Computed values

We ran PBEsol on AlGaIn2Sb4 [Amm2] (+1% biaxial strain in the (001) plane, other dimensions held) (remark: without LO-TO splitting) and found that its highest phonon wavenumber at q = 0 (without LO–TO splitting) is 290 1/cm.
When In6Ag2AuPd [P2] is calculated with SCAN+rVV10 (remark: doubtful: it includes the strain energy of another functional's geometry), the heat of formation is -0.13 eV per atom.
We ran PET-OMat-S (machine-learned potential) on PuRh3 [Pm-3m] (remark: without LO-TO splitting) and found that its highest phonon wavenumber at q = 0 (without LO–TO splitting) is 170 1/cm.
When O1-NiO2 [P-3m1] (started as C2/m) is calculated with rev-vdW-DF2, the G_H is 45.22 GPa, the Young's modulus (Voigt–Reuss–Hill average) is 112.6 GPa, the C11 is 342.5 GPa, the C12 is 85.13 GPa and the C13 is 21.75 GPa.
We ran r²SCAN on ReLi4Cs2O6 [P-3m1] (on the lattice of Cs2Li4UO6) and found that its computed energy band gap is 0.17 eV.
We ran PET-OMat-S+D3(BJ) (machine-learned potential) on AlBiCl6 [R-3] and found that its B_0 is 32 GPa.
When MgHg2S2Se [Cmc21] is calculated with r²SCAN, the heat of formation is -0.65 eV per atom.
We ran r²SCAN on BeHg4Se2Te3 [R3m] and found that its heat of formation is -0.19 eV per atom.
We ran r²SCAN on Sn4Ge4SeSTe6 [P-1] (+2.4% biaxial strain in the (001) plane, other dimensions held) and found that its average distance from each atom to its closest neighbor is 2.899 Å, its shortest S nearest-neighbour distance is 2.874 Å and its longest S–X distance (X = first-shell neighbor) is 3.204 Å.
We ran PBEsol+U+SOC on infinite-layer NiYO2 (remark: doubtful) and found that its magnetic moment per atom is 0.04 Bohr magnetons per atom.
We ran r²SCAN on Pd2MgCaSi2 [P-3m1] (+1% uniaxial strain along [11-20]) and found that its cell length a is 4.234 Å, its lattice parameter c is 7.022 Å, its density is 5.044 g cm⁻³, its average distance from each atom to its closest neighbor is 2.621 Å, its shortest Mg nearest-neighbour distance is 2.734 Å and its longest Mg–X distance (X = first-shell neighbor) is 2.862 Å.
We ran vdW-DF-cx on CuRbCs2F6 [Fm-3m] and found that its largest single-site spin moment (m_max) is 1.050 μB.
When Bi2Sr3O8 [R-3m] is calculated with MACE-MPA-0 (machine-learned potential) (remark: without LO-TO splitting), the highest phonon wavenumber at q = 0 (without LO–TO splitting) is 686 1/cm.
We ran r²SCAN-L on Mn3SrO4 [Cmmm] and found that its magnetic moment per atom is 1.38 Bohr magnetons per atom.
As measured, CO2 (Pa-3) at ambient pressure has a volume of 14.82 Å³/atom (150 K, diffraction). When CO2 [Pa-3] (at 8 GPa) is calculated with r²SCAN+D4, the mean atomic volume is 10.4 A^3/atom.
When CuMoHf6 [Pmmm] (on the lattice of Ti6MoCu) is calculated with r²SCAN+SOC, the N(E) within ~0.2 eV of E_F is 0.789 states/eV per atom.
When Al6As5Sb [P3m1] is calculated with LDA, the mean atomic volume is 23.3 A^3/atom.
We ran rVV10 on C20H12F2N4O4 [C2/c] (+0.5% biaxial strain in the (100) plane) and found that its longest N–X distance (X = first-shell neighbor) is 1.354 Å and its strain component in the direction normal to (100) is -0.363 %.
When Al3NiW2 [R-3m] is calculated with EAM (force field) (remark: doubtful: it relaxed to a cell whose proportions differ from the given one's by over 8%), the frequency of the lowest Γ-point optical mode (negative values denote imaginary frequencies) is 69.00 1/cm.
We ran PBEsol on CuPt-ordered In2AsSb and found that its mean atomic volume is 31.4 A^3/atom.
We ran HISS on Sn2Cu4La [I4/mcm] (on the lattice of SrCu4Sn2) and found that its N(E) within ~0.4 eV of E_F is 0.215 states/eV per atom.
We ran WC on K5AgO2Po [P4/mmm] and found that its mean atomic volume is 29.6 A^3/atom.
We ran r²SCAN on WNiPb2O6 [C2/m] and found that its largest single-site spin moment (m_max) is 1.698 μB.
We ran vdW-DF on imiterite HgAg2S2 and found that its heat of formation is -0.22 eV per atom.
When BaCu2O2 [I41/amd] (+3% uniaxial strain along [001]) is calculated with SevenNet-l3i5 (machine-learned potential), the elastic strain energy is 4.108 meV/atom and the uniaxial stress σ (positive in tension) is 2.553 GPa.
We ran r²SCAN on YbKO2 [R-3m] and found that its mean atomic volume is 15.2 A^3/atom.
We ran GW (G0W0 from r²SCAN) on Cu2CaO2 [I41/amd] and found that its computed minimum vertical band gap is 1.912 eV.
We ran optB88-vdW on TaZrHfS6 [Cm] and found that its N(E) within ~0.2 eV of E_F is 0.341 states/eV per atom.
When C10H12O8 [P-1] (at 3 GPa) is calculated with BLYP+D3, the direction-averaged hole mass m_h (harmonic mean) is 3.986 mₑ.
When Zn2Ni4TiGe [P4/mmm] is calculated with PBEsol (remark: without LO-TO splitting), the highest phonon wavenumber at q = 0 (without LO–TO splitting) is 283 1/cm.
We ran PET-OMAD-S (machine-learned potential) on Bi3SbTe3 [P21/m] (remark: without LO-TO splitting) and found that its highest phonon wavenumber at q = 0 (without LO–TO splitting) is 132 1/cm.
In experiments on unstrained Tl3AsSe3 (R3m), the band gap is 1.3 eV. We ran HSE06@PBE on Tl3AsSe3 [R3m] (+2.25% uniaxial strain along [1-100], other dimensions held) and found that its computed energy band gap is 1.01 eV.